Relaxed structures from a DFT study of W on Si's site in HfSiO4 (I41/amd)

They can include metastable forms and reference structures, such as a clean host or a free molecule. Learned potentials proposed many of the starting structures, and made any amorphous part.

A periodic cell (Hf16O64Si15W, charge -3, atomic moments summing to 0.9 μB), relaxed in r2SCAN with forces of up to 0.47 eV/Å left:
96
Lattice="6.5812 -6.5812 5.9708 6.5812 6.5812 5.9708 -6.5812 -6.5812 5.9708" pbc="T T T"
O 1.189 -1.621 2.662
O -1.281 -1.646 2.755
Si -0.007 -1.686 3.752
Hf 3.333 1.646 3.778
O 3.106 -2.764 4.019
O 3.298 -0.399 4.178
O 0.029 -2.92 4.812
O 0.085 -0.516 4.88
Hf 0.101 -4.987 5.24
Si 3.284 -1.662 5.197
O 4.398 -4.322 5.349
O -4.423 -4.939 5.578
O 2.193 -5.079 5.673
O -1.998 -4.961 5.659
O 2.094 1.635 5.724
O 4.524 1.639 5.652
O 4.524 -1.659 6.247
O 2.111 -1.728 6.328
Hf 6.599 -1.647 6.64
O 5.189 -5.888 6.685
Si 3.607 -5.06 6.673
Si -3.25 -4.936 6.7
Hf 0.029 -1.679 6.73
Si 3.327 1.612 6.755
O 6.72 -3.694 6.89
Hf 6.506 5.513 6.882
O 0.015 -6.183 7.116
O 0.063 -3.75 7.137
O 6.601 2.845 7.114
O 6.603 0.389 7.165
O 3.118 -6.205 7.848
O -3.274 -6.14 7.798
O 3.492 -3.823 7.811
O -3.276 -3.714 7.78
O 3.354 0.365 7.794
O 3.307 2.818 7.839
W 6.66 -5.218 8.032
Hf -3.352 -8.203 8.174
Hf 3.264 -8.234 8.215
Si 0.033 -4.973 8.211
Hf 3.323 -1.732 8.193
Si 6.585 1.654 8.196
O -1.254 -8.189 8.592
O 1.185 -8.214 8.565
O 5.391 -1.718 8.579
O 7.832 -1.692 8.642
O -1.184 -1.624 8.598
O 1.244 -1.64 8.619
O -1.214 -4.977 9.245
O 1.232 -4.963 9.289
O 5.383 1.62 9.299
O 7.793 1.623 9.309
O 5.337 -5.299 9.447
O 7.89 -4.939 9.461
Si -0.02 -8.161 9.651
Hf 3.303 -5.004 9.69
Si 0.02 -1.658 9.712
Si 6.588 -1.705 9.676
Hf 3.308 1.612 9.714
Hf 9.863 1.708 9.695
O 3.284 -9.474 10.129
O 3.261 -2.894 10.118
O 9.917 -2.855 10.113
O 3.323 -0.473 10.091
O 9.949 -0.425 10.142
O 3.221 -7.053 10.15
O -0.007 -2.957 10.622
O 0.038 -9.381 10.679
O 0.003 -6.967 10.757
O 6.529 -2.91 10.762
O 6.571 -0.48 10.754
O 0.009 -0.431 10.773
Hf -0.093 -11.469 11.187
Si 3.295 -8.267 11.206
Hf 6.593 -4.993 11.196
Hf 0.024 -4.864 11.226
Si 3.244 -1.664 11.192
Si 9.888 -1.655 11.211
O 2.087 -4.962 11.603
O 4.523 -4.943 11.671
O 8.616 -1.702 12.222
O 4.532 -8.257 12.262
O 2.097 -8.239 12.295
O 4.48 -1.681 12.253
O 11.046 -1.727 12.336
O 2.037 -1.57 12.275
Si 3.283 -4.952 12.696
Hf 6.559 -1.676 12.657
O 6.628 -6.181 13.085
O 6.583 -3.731 13.098
O 3.251 -3.715 13.745
O 3.255 -6.18 13.754
Hf 3.314 -8.227 14.195
Si 6.599 -4.963 14.162
O 5.328 -5.005 15.147
O 7.815 -4.962 15.225

A periodic cell (Hf42O168Si41W, charge +2), relaxed in r2SCAN with forces of up to 0.11 eV/Å left:
252
Lattice="-13.1625 0 5.9708 -6.5812 -13.1625 0 3.2906 3.2906 14.927" pbc="T T T"
O -4.518 -8.212 0.326
Si -3.288 -4.936 0.743
O -6.588 -12.857 1.099
O -6.586 -10.175 1.096
O -9.865 -12.728 1.835
O -3.294 -6.152 1.824
O -3.283 -3.72 1.826
W -6.584 -11.515 2.238
Si -6.579 -4.885 2.25
Hf -3.295 -1.653 2.242
O -7.795 -8.233 2.643
O -5.371 -8.232 2.642
O -1.21 -1.638 2.646
O -5.362 -1.629 2.658
O -12.005 -11.517 3.324
O -7.794 -4.924 3.323
O -5.362 -4.922 3.321
O -7.923 -11.517 3.38
Si -6.582 -8.232 3.731
Hf -9.871 -4.937 3.732
Hf -3.289 -4.934 3.734
Si -6.58 -1.639 3.736
Hf -10.027 -11.517 3.771
O -9.867 -7.02 4.141
O -3.299 -7.016 4.138
O -9.867 -2.861 4.143
O -3.282 -2.853 4.141
O -9.884 -9.455 4.152
O -3.3 -0.418 4.154
O -13.174 -9.465 4.81
O -6.582 -9.501 4.767
O -13.165 -7.038 4.809
O -6.582 -7.03 4.821
O -6.579 -2.857 4.813
O -6.589 -0.423 4.817
O 0.001 -0.373 4.771
Hf -13.209 -11.526 5.245
Si -9.873 -8.231 5.227
Hf -13.161 -4.99 5.206
Hf -6.582 -4.93 5.224
Si -9.872 -1.646 5.222
Si -3.287 -1.642 5.229
Hf -6.58 -11.518 5.396
O -15.278 -11.52 5.632
O -11.092 -4.946 5.635
O -8.656 -4.94 5.635
O -4.508 -4.932 5.632
O -2.074 -4.929 5.631
O -17.742 -11.518 5.681
O -11.114 -11.517 5.653
O -8.668 -11.514 5.665
O -15.247 -8.242 6.306
O -11.089 -8.233 6.306
O -8.648 -8.241 6.299
O -4.518 -8.241 6.295
O -11.095 -1.66 6.299
O -8.661 -1.638 6.308
O -4.504 -1.644 6.307
O -2.063 -1.63 6.301
Si -16.479 -11.519 6.722
Si -9.887 -11.515 6.736
Hf -13.164 -8.246 6.717
Hf -6.586 -8.2 6.731
Si -9.874 -4.941 6.715
Si -3.29 -4.93 6.71
Hf -13.158 -1.804 6.683
Hf -6.579 -1.653 6.719
O -13.166 -10.313 7.132
O -13.165 -6.189 7.13
O -6.582 -6.15 7.129
O -13.161 -3.779 7.13
O -6.584 -3.721 7.125
O -6.584 0.424 7.133
O -6.577 -10.305 7.163
O 0.006 0.435 7.163
O -16.474 -10.306 7.807
O -9.877 -10.297 7.807
O -9.871 -6.156 7.795
O -3.294 -6.149 7.784
O -9.879 -3.723 7.794
O -3.287 -3.714 7.792
O -9.89 0.431 7.808
O -3.296 0.429 7.806
Si -13.121 -11.526 8.209
Hf -16.447 -8.218 8.208
Hf -9.878 -8.224 8.214
Hf -3.289 -8.223 8.188
Si -13.162 -4.99 8.22
Si -6.584 -4.932 8.21
Hf -9.861 -1.658 8.211
Hf -3.291 -1.641 8.213
Si 0.011 1.646 8.259
O -14.382 -8.244 8.625
O -11.95 -8.239 8.624
O -7.797 -8.224 8.619
O -5.368 -8.223 8.618
O -11.949 -1.64 8.615
O -7.796 -1.642 8.624
O -5.365 -1.643 8.621
O -1.209 -1.645 8.62
O -14.33 -11.521 9.296
O -11.919 -11.519 9.294
O -14.379 -4.952 9.291
O -11.947 -4.953 9.293
O -7.799 -4.933 9.287
O -5.366 -4.933 9.284
O -1.211 1.646 9.312
O 1.236 1.646 9.308
O -18.408 -11.52 9.352
Hf -16.302 -11.52 9.745
Hf -9.859 -11.512 9.713
Si -13.164 -8.236 9.705
Si -6.583 -8.224 9.701
Hf -9.87 -4.936 9.703
Hf -3.291 -4.919 9.687
Si -13.16 -1.641 9.706
Si -6.578 -1.641 9.704
Si 0.004 -1.646 9.706
O -16.445 -9.454 10.121
O -9.867 -9.438 10.119
O -9.874 -7.007 10.114
O -3.296 -7 10.089
O -9.877 -2.855 10.112
O -3.289 -2.85 10.111
O -9.858 -0.421 10.123
O -3.281 -0.42 10.116
O -13.16 -9.451 10.787
O -6.581 -9.44 10.784
O -13.166 -7.017 10.781
O -6.585 -7.01 10.783
O -6.581 -2.857 10.783
O -13.16 -2.843 10.793
O -6.576 -0.423 10.783
O 0.008 -0.428 10.784
Si -3.301 -8.223 11.139
Si -16.457 -8.228 11.192
Si -9.877 -8.22 11.194
Hf -13.16 -4.944 11.195
Hf -6.583 -4.927 11.19
Si -9.871 -1.645 11.199
Si -3.287 -1.636 11.192
Hf -6.532 1.643 11.218
Hf 0.013 1.642 11.214
O -17.653 -11.522 11.637
O -15.209 -11.521 11.621
O -11.088 -4.932 11.606
O -8.653 -4.935 11.605
O -4.509 -4.917 11.593
O -2.073 -4.918 11.593
O 2.084 1.629 11.606
O -4.483 1.657 11.615
O -2.056 1.661 11.618
O -4.51 -8.224 12.239
O -15.242 -8.226 12.272
O -11.087 -8.221 12.278
O -8.658 -8.218 12.273
O -11.095 -1.631 12.271
O -8.655 -1.646 12.278
O -4.502 -1.629 12.274
O -2.071 -1.631 12.274
Hf -13.163 -8.226 12.686
Hf -6.611 -8.222 12.671
Si -9.87 -4.932 12.684
Si -3.291 -4.912 12.665
Hf -13.159 -1.672 12.706
Hf -6.578 -1.646 12.688
Hf 0.003 -1.648 12.687
Si -9.848 1.641 12.705
Si -3.268 1.668 12.694
O -13.145 -10.301 13.104
O -6.557 -10.29 13.11
O -13.162 -6.152 13.093
O -6.565 -6.16 13.104
O -13.161 -3.722 13.1
O -6.578 -3.721 13.096
O -6.561 0.43 13.103
O 0.008 0.433 13.103
O -3.293 -6.136 13.732
O -16.435 -10.302 13.771
O -9.856 -10.282 13.772
O -9.867 -6.148 13.765
O -9.871 -3.718 13.764
O -3.289 -3.691 13.753
O -9.852 0.424 13.778
O -3.277 0.452 13.77
Hf -3.302 -8.224 14.007
Hf -9.879 -8.214 14.179
Si -13.161 -4.941 14.179
Si -6.578 -4.935 14.176
Hf -9.863 -1.653 14.183
Hf -3.287 -1.594 14.162
Si -6.565 1.645 14.185
Si 0.01 1.648 14.183
O -14.382 -8.227 14.586
O -11.947 -8.222 14.594
O -7.779 -8.223 14.583
O -5.311 -8.225 14.636
O -11.944 -1.649 14.592
O -7.789 -1.649 14.592
O -5.354 -1.641 14.594
O -1.215 -1.638 14.591
O -14.379 -4.936 15.254
O -11.946 -4.938 15.258
O -7.79 -4.941 15.262
O -5.355 -4.923 15.252
O -7.783 1.642 15.261
O 1.233 1.632 15.258
O -5.352 1.65 15.266
O -1.202 1.658 15.267
Hf -3.292 -4.777 15.632
Si -13.168 -8.227 15.667
Si -6.579 -8.225 15.673
Hf -9.873 -4.933 15.665
Si -6.573 -1.645 15.672
Hf -9.849 1.63 15.674
Hf -3.284 1.667 15.677
O -16.456 -9.451 16.065
O -9.882 -9.433 16.086
O -9.883 -7.005 16.083
O -9.868 -2.871 16.082
O -3.288 -2.804 16.085
O -9.866 -0.44 16.088
O -3.285 -0.393 16.089
O -13.171 -9.441 16.752
O -13.174 -7.013 16.751
O -6.576 -7.014 16.762
O -13.162 -2.862 16.754
O -6.57 -2.863 16.752
O -6.576 -0.432 16.755
Si -9.919 -8.219 17.155
Hf -13.163 -4.933 17.159
Hf -6.591 -4.927 17.165
Si -9.868 -1.658 17.164
Hf -6.57 1.64 17.164
O -11.093 -4.95 17.576
O -8.657 -4.953 17.579
O -8.645 1.628 17.571
O -4.504 1.659 17.584
O -15.254 -8.225 18.209
O -11.121 -8.226 18.245
O -11.083 -1.663 18.245
O -8.653 -1.667 18.245
Hf -13.165 -8.227 18.639
Si -9.86 1.623 18.646
Si -9.877 -4.96 18.652
O -13.187 -6.164 19.076
O -13.161 -3.724 19.067
O -6.601 2.871 19.078
O -9.862 0.399 19.729
O -9.866 2.848 19.71
Si -13.168 -4.939 20.146
O -11.941 -1.652 20.563

A periodic cell (Hf42O168Si41W, atomic moments summing to 1.8 μB), relaxed in r2SCAN with forces of up to 0.13 eV/Å left:
252
Lattice="-13.1625 0 5.9708 -6.5812 -13.1625 0 3.2906 3.2906 14.927" pbc="T T T"
O -4.506 -8.201 0.316
Si -3.288 -4.936 0.744
O -6.579 -12.836 0.905
O -6.584 -10.198 0.9
O -9.831 -12.729 1.838
O -3.293 -6.153 1.824
O -3.285 -3.718 1.824
W -6.588 -11.515 2.196
Si -6.578 -4.915 2.239
Hf -3.28 -1.64 2.242
O -7.792 -8.255 2.64
O -5.371 -8.254 2.639
O -1.208 -1.617 2.641
O -5.355 -1.636 2.655
O -11.959 -11.517 3.328
O -7.795 -4.927 3.316
O -5.362 -4.924 3.314
O -7.856 -11.519 3.591
Si -6.581 -8.229 3.729
Hf -9.868 -4.941 3.729
Hf -3.289 -4.934 3.728
Si -6.573 -1.641 3.734
Hf -9.905 -11.516 3.806
O -9.862 -7.011 4.148
O -3.301 -7.008 4.143
O -9.858 -2.866 4.137
O -3.279 -2.861 4.145
O -9.887 -9.441 4.161
O -3.305 -0.429 4.16
O -13.168 -9.454 4.814
O -6.583 -9.424 4.841
O -13.161 -7.026 4.809
O -6.581 -7.001 4.797
O -6.577 -2.859 4.81
O -6.582 -0.427 4.816
O 0.001 -0.448 4.841
Hf -13.183 -11.522 5.238
Si -9.875 -8.223 5.234
Hf -13.161 -4.968 5.218
Hf -6.582 -4.932 5.218
Si -9.866 -1.649 5.216
Si -3.292 -1.649 5.231
Hf -6.585 -11.517 5.331
O -17.673 -11.516 5.608
O -11.089 -4.942 5.635
O -8.657 -4.933 5.636
O -4.509 -4.93 5.632
O -2.073 -4.933 5.632
O -15.25 -11.519 5.652
O -11.119 -11.515 5.668
O -8.685 -11.513 5.748
O -15.239 -8.239 6.303
O -11.093 -8.222 6.311
O -8.661 -8.223 6.316
O -4.505 -8.225 6.31
O -11.085 -1.671 6.287
O -4.51 -1.65 6.308
O -8.655 -1.635 6.303
O -2.077 -1.645 6.313
Hf -13.158 -1.714 6.648
Si -16.479 -11.517 6.721
Hf -13.165 -8.241 6.721
Hf -6.585 -8.22 6.718
Si -9.873 -4.934 6.716
Si -3.29 -4.932 6.708
Hf -6.582 -1.645 6.72
Si -9.919 -11.512 6.771
O -13.172 -10.306 7.142
O -13.165 -6.173 7.13
O -6.587 -6.15 7.121
O -13.161 -3.75 7.125
O -6.59 -3.718 7.124
O -6.59 0.426 7.141
O -6.586 -10.291 7.169
O -0.004 0.421 7.169
O -16.5 -10.305 7.807
O -9.918 -10.292 7.84
O -9.875 -6.148 7.799
O -3.289 -6.148 7.784
O -9.876 -3.716 7.795
O -3.292 -3.716 7.789
O -9.92 0.434 7.808
O -3.337 0.428 7.837
Si -13.165 -11.522 8.221
Hf -16.461 -8.231 8.209
Hf -9.878 -8.221 8.221
Hf -3.288 -8.224 8.201
Si -13.163 -4.959 8.21
Si -6.588 -4.935 8.201
Hf -9.878 -1.641 8.21
Hf -3.294 -1.64 8.215
Si -0.002 1.646 8.237
O -14.386 -8.235 8.625
O -11.952 -8.228 8.63
O -7.801 -8.22 8.627
O -5.365 -8.221 8.623
O -11.951 -1.62 8.61
O -7.804 -1.643 8.622
O -5.371 -1.647 8.624
O -1.216 -1.649 8.624
O -14.378 -11.519 9.299
O -11.953 -11.517 9.306
O -14.38 -4.95 9.285
O -11.947 -4.95 9.287
O -7.802 -4.935 9.283
O -5.369 -4.936 9.273
O -1.223 1.646 9.306
O 1.224 1.646 9.295
O -18.478 -11.515 9.559
Hf -9.879 -11.511 9.724
Si -13.17 -8.231 9.705
Si -6.582 -8.225 9.702
Hf -9.874 -4.932 9.701
Hf -3.29 -4.92 9.674
Si -13.161 -1.643 9.701
Si -6.587 -1.642 9.702
Si 0.002 -1.646 9.701
Hf -16.429 -11.518 9.773
O -16.441 -9.442 10.128
O -9.869 -9.435 10.133
O -9.872 -7.005 10.12
O -3.29 -6.999 10.092
O -9.881 -2.862 10.116
O -3.291 -2.847 10.102
O -9.858 -0.431 10.129
O -3.288 -0.42 10.125
O -13.164 -9.444 10.788
O -6.584 -9.443 10.781
O -13.168 -7.013 10.782
O -6.585 -7.007 10.779
O -13.162 -2.871 10.768
O -6.589 -2.859 10.778
O -6.582 -0.428 10.784
O 0.001 -0.43 10.781
Si -16.453 -8.221 11.198
Si -9.872 -8.217 11.204
Si -3.293 -8.221 11.157
Hf -13.161 -4.94 11.19
Hf -6.585 -4.931 11.183
Si -9.87 -1.65 11.201
Si -3.289 -1.64 11.194
Hf -6.569 1.644 11.203
Hf 0.001 1.642 11.194
O -15.211 -11.521 11.633
O -11.089 -4.937 11.607
O -8.656 -4.936 11.604
O -4.511 -4.888 11.563
O -2.067 -4.888 11.563
O -4.501 1.653 11.618
O -2.07 1.653 11.618
O -17.646 -11.522 11.716
O -4.514 -8.22 12.231
O -15.236 -8.219 12.277
O -11.087 -8.218 12.281
O -8.655 -8.217 12.284
O -8.652 -1.653 12.28
O -11.084 -1.649 12.284
O -4.506 -1.638 12.272
O -2.071 -1.64 12.272
Si -3.289 -4.891 12.631
Hf -13.16 -8.227 12.689
Hf -6.59 -8.224 12.684
Si -9.871 -4.938 12.685
Hf -13.162 -1.651 12.69
Hf -6.58 -1.645 12.686
Hf 0.003 -1.648 12.681
Si -9.828 1.641 12.735
Si -3.283 1.658 12.695
O -13.146 -10.3 13.106
O -6.574 -10.303 13.095
O -13.155 -6.153 13.094
O -6.577 -6.149 13.091
O -13.157 -3.721 13.092
O -6.586 -3.719 13.092
O -6.565 0.427 13.105
O -0.003 0.427 13.095
O -3.29 -6.128 13.651
O -3.289 -3.69 13.737
O -16.406 -10.298 13.797
O -9.864 -10.29 13.773
O -9.868 -6.154 13.767
O -9.867 -3.726 13.767
O -9.824 0.418 13.802
O -3.283 0.439 13.769
Hf -3.293 -8.225 14.051
Hf -9.87 -8.221 14.189
Si -13.156 -4.937 14.172
Si -6.583 -4.934 14.172
Hf -9.866 -1.657 14.187
Hf -3.287 -1.619 14.173
Si -6.564 1.645 14.182
Si 0.001 1.643 14.175
O -14.375 -8.223 14.59
O -11.942 -8.224 14.595
O -7.793 -8.225 14.609
O -5.367 -8.228 14.567
O -11.943 -1.652 14.595
O -7.789 -1.659 14.594
O -5.357 -1.646 14.591
O -1.213 -1.639 14.59
O -14.375 -4.934 15.244
O -5.364 -4.912 15.244
O 1.22 1.62 15.246
O -11.941 -4.936 15.255
O -7.794 -4.948 15.259
O -7.776 1.642 15.263
O -5.348 1.646 15.262
O -1.209 1.658 15.261
Hf -3.29 -4.868 15.599
Si -13.161 -8.226 15.67
Si -6.564 -8.227 15.678
Hf -9.867 -4.942 15.672
Si -6.572 -1.653 15.672
Hf -9.855 1.629 15.671
Hf -3.281 1.658 15.678
O -16.453 -9.449 16.076
O -9.874 -9.438 16.094
O -9.875 -7.011 16.091
O -9.866 -2.878 16.084
O -3.288 -2.833 16.079
O -9.867 -0.451 16.086
O -3.285 -0.409 16.087
O -13.159 -9.444 16.749
O -13.161 -7.009 16.748
O -13.158 -2.863 16.749
O -6.54 -7.016 16.766
O -6.572 -2.869 16.753
O -6.572 -0.436 16.751
Si -9.878 -8.224 17.173
Hf -13.156 -4.934 17.154
Hf -6.574 -4.942 17.169
Si -9.868 -1.664 17.166
Hf -6.566 1.64 17.157
O -11.087 1.596 17.547
O -8.642 1.596 17.544
O -11.084 -4.944 17.576
O -8.649 -4.948 17.58
O -4.497 1.651 17.58
O -15.233 -8.222 18.2
O -11.085 -1.665 18.244
O -8.65 -1.668 18.243
O -11.097 -8.227 18.251
Si -9.865 1.598 18.612
Hf -13.161 -8.227 18.653
Si -9.869 -4.951 18.656
O -13.166 -6.15 19.062
O -13.153 -3.719 19.063
O -6.583 2.858 19.063
O -9.867 2.839 19.627
O -9.866 0.396 19.712
Si -13.159 -4.934 20.142
O -11.944 -1.652 20.561

A periodic cell (Hf42O168Si41W, charge -2, atomic moments summing to 1.8 μB), relaxed in r2SCAN:
252
Lattice="-13.1625 0 5.9708 -6.5812 -13.1625 0 3.2906 3.2906 14.927" pbc="T T T"
O -4.5 -8.18 0.276
Si -3.288 -4.922 0.738
O -6.584 -10.196 0.821
O -6.585 -12.761 0.929
O -9.921 -12.743 1.811
O -3.285 -6.141 1.81
O -3.288 -3.707 1.816
Si -6.578 -4.932 2.242
Hf -3.282 -1.633 2.243
W -6.584 -11.276 2.381
O -7.803 -8.218 2.593
O -5.355 -8.218 2.59
O -5.365 -1.636 2.642
O -1.22 -1.603 2.658
O -11.984 -11.498 3.323
O -7.804 -4.931 3.301
O -5.351 -4.93 3.299
Si -6.579 -9.049 3.365
O -7.97 -11.799 3.518
Hf -9.853 -4.937 3.735
Hf -3.304 -4.936 3.728
Si -6.574 -1.643 3.737
Hf -9.935 -11.528 3.794
O -9.88 -7.004 4.14
O -3.282 -7.002 4.137
O -9.87 -2.855 4.133
O -3.279 -2.864 4.148
O -9.854 -9.44 4.155
O -3.364 -0.441 4.164
O -13.17 -9.44 4.813
O -13.164 -7.005 4.809
O -6.573 -2.842 4.814
O -6.582 -0.406 4.799
O -6.58 -6.962 4.945
O 0.001 -0.467 4.885
O -6.584 -9.415 4.964
Hf -13.185 -11.511 5.232
Si -9.873 -8.214 5.226
Hf -6.582 -5.055 5.235
Hf -13.157 -4.929 5.232
Si -3.304 -1.655 5.234
Si -9.867 -1.642 5.216
Hf -6.582 -11.515 5.317
O -17.645 -11.522 5.597
O -15.232 -11.492 5.645
O -11.094 -4.93 5.642
O -8.671 -4.918 5.637
O -4.492 -4.919 5.635
O -2.063 -4.928 5.641
O -11.116 -11.505 5.669
O -8.675 -11.497 5.74
O -15.234 -8.233 6.292
O -11.106 -8.218 6.293
O -8.696 -8.214 6.34
O -4.471 -8.217 6.336
O -11.081 -1.647 6.291
O -8.656 -1.635 6.297
O -4.508 -1.649 6.324
O -2.083 -1.642 6.311
Hf -6.585 -8.126 6.629
Si -16.459 -11.519 6.715
Hf -13.166 -8.22 6.723
Si -9.877 -4.919 6.719
Si -3.285 -4.922 6.711
Hf -6.586 -1.654 6.696
Hf -13.16 -1.575 6.672
Si -9.907 -11.499 6.763
O -13.158 -10.294 7.137
O -13.172 -6.149 7.132
O -13.168 -3.714 7.123
O -6.579 0.435 7.132
O -6.584 -10.285 7.168
O -6.594 -6.108 7.22
O -6.59 -3.671 7.161
O 0 0.425 7.178
O -16.514 -10.307 7.8
O -9.921 -10.286 7.84
O -9.879 -6.129 7.806
O -3.284 -6.132 7.796
O -9.877 -3.704 7.8
O -3.285 -3.706 7.794
O -9.835 0.424 7.784
O -3.325 0.441 7.831
Si -13.145 -11.514 8.21
Si -6.579 -11.493 8.23
Hf -16.492 -8.216 8.196
Hf -9.865 -8.208 8.212
Hf -3.306 -8.213 8.201
Si -13.172 -4.921 8.203
Si -6.593 -4.871 8.238
Hf -9.876 -1.626 8.21
Hf -3.297 -1.628 8.212
O -14.387 -8.234 8.624
O -11.951 -8.212 8.625
O -7.822 -8.2 8.646
O -5.348 -8.199 8.644
O -11.94 -1.603 8.629
O -7.801 -1.632 8.622
O -5.361 -1.621 8.635
O -1.217 -1.636 8.621
O -14.349 -11.501 9.296
O -11.938 -11.51 9.301
O -14.386 -4.934 9.285
O -11.954 -4.931 9.286
O -7.808 -4.879 9.321
O -5.367 -4.88 9.302
O -1.216 1.654 9.31
O 1.226 1.655 9.297
O -18.361 -11.802 9.49
Hf -9.869 -11.495 9.718
Si -13.17 -8.218 9.699
Si -6.585 -8.205 9.688
Hf -9.884 -4.922 9.704
Hf -3.288 -4.908 9.675
Si -13.161 -1.622 9.704
Si -6.587 -1.622 9.699
Si 0.003 -1.63 9.693
Hf -16.396 -11.525 9.764
O -16.471 -9.441 10.123
O -9.876 -9.428 10.136
O -9.882 -6.988 10.126
O -3.286 -6.982 10.109
O -9.884 -2.86 10.126
O -3.285 -2.829 10.101
O -9.799 -0.437 10.139
O -3.281 -0.402 10.126
O -13.154 -9.434 10.784
O -6.586 -9.426 10.776
O -13.165 -7.002 10.779
O -6.585 -6.987 10.775
O -13.161 -2.868 10.759
O -6.588 -2.832 10.786
O -6.583 -0.408 10.785
O 0.001 -0.416 10.774
Hf -13.141 -11.502 11.197
Si -16.458 -8.214 11.19
Si -9.876 -8.205 11.2
Si -3.295 -8.208 11.174
Hf -13.167 -4.926 11.179
Hf -6.588 -4.914 11.188
Si -9.857 -1.649 11.208
Si -3.284 -1.623 11.193
Hf 0.007 1.662 11.19
O -2.062 -4.857 11.549
O -15.203 -11.508 11.639
O -11.094 -4.925 11.611
O -8.664 -4.924 11.616
O -4.509 -4.858 11.559
O 2.078 1.605 11.575
O -4.497 1.661 11.617
O -2.068 1.663 11.618
O -17.647 -11.501 11.711
O -4.522 -8.216 12.235
O -15.224 -8.218 12.257
O -11.091 -8.209 12.28
O -8.66 -8.206 12.279
O -8.646 -1.652 12.293
O -11.074 -1.641 12.287
O -4.504 -1.618 12.267
O -2.066 -1.621 12.267
Si -3.283 -4.877 12.617
Hf -13.168 -8.212 12.684
Hf -6.585 -8.21 12.676
Si -9.879 -4.927 12.691
Hf -13.161 -1.64 12.684
Hf -6.577 -1.632 12.684
Hf 0.01 -1.631 12.677
Si -9.832 1.656 12.73
Si -3.281 1.668 12.695
O -13.141 -10.287 13.102
O -6.586 -10.294 13.089
O -13.15 -6.145 13.094
O -6.585 -6.134 13.08
O -13.151 -3.711 13.089
O -6.598 -3.702 13.085
O -6.562 0.441 13.102
O 0.004 0.441 13.091
O -3.283 -6.116 13.616
O -3.284 -3.666 13.711
O -16.394 -10.292 13.803
O -9.867 -10.279 13.77
O -9.88 -6.143 13.769
O -9.872 -3.715 13.774
O -9.823 0.43 13.796
O -3.286 0.451 13.769
Hf -3.296 -8.238 14.121
Hf -9.878 -8.212 14.181
Si -13.15 -4.926 14.167
Si -6.595 -4.921 14.161
Hf -9.864 -1.644 14.189
Hf -3.283 -1.607 14.18
Si -6.563 1.658 14.179
Si -0.002 1.655 14.173
O -14.381 -8.213 14.584
O -11.949 -8.217 14.594
O -7.818 -8.201 14.6
O -5.401 -8.231 14.552
O -11.937 -1.64 14.595
O -7.789 -1.64 14.594
O -5.36 -1.631 14.583
O -1.211 -1.624 14.58
O -14.367 -4.92 15.237
O -7.8 -4.943 15.249
O -5.366 -4.89 15.209
O 1.209 1.647 15.249
O -1.222 1.65 15.247
O -11.938 -4.925 15.253
O -7.775 1.653 15.257
O -5.347 1.656 15.258
Hf -3.286 -4.858 15.558
Si -13.17 -8.218 15.667
Si -6.589 -8.23 15.669
Hf -9.86 -4.932 15.68
Si -6.572 -1.639 15.67
Hf -9.855 1.648 15.672
Hf -3.28 1.658 15.688
O -3.288 -2.813 16.041
O -16.451 -9.435 16.085
O -9.885 -9.431 16.087
O -9.89 -7.002 16.086
O -9.86 -2.865 16.087
O -9.864 -0.439 16.084
O -3.29 -0.407 16.093
O -13.166 -9.436 16.743
O -13.169 -6.996 16.738
O -6.578 -2.857 16.743
O -13.154 -2.846 16.741
O -6.567 -0.421 16.743
O -6.529 -7.019 16.757
Hf -13.151 -4.921 17.144
Si -9.899 -8.217 17.166
Hf -6.536 -4.93 17.159
Si -9.859 -1.649 17.167
Hf -6.567 1.648 17.16
O -8.645 1.603 17.541
O -11.076 -4.927 17.574
O -8.647 -4.946 17.579
O -4.5 1.661 17.576
O -15.23 -8.219 18.207
O -11.114 -8.216 18.242
O -11.084 -1.643 18.236
O -8.644 -1.646 18.242
Si -9.864 1.605 18.616
Hf -13.176 -8.218 18.655
Si -9.861 -4.933 18.659
O -13.158 -6.135 19.043
O -13.137 -3.703 19.047
O -6.577 2.863 19.058
O -9.868 2.848 19.622
O -9.868 0.411 19.713
Si -13.143 -4.92 20.124
O -11.947 -1.636 20.552
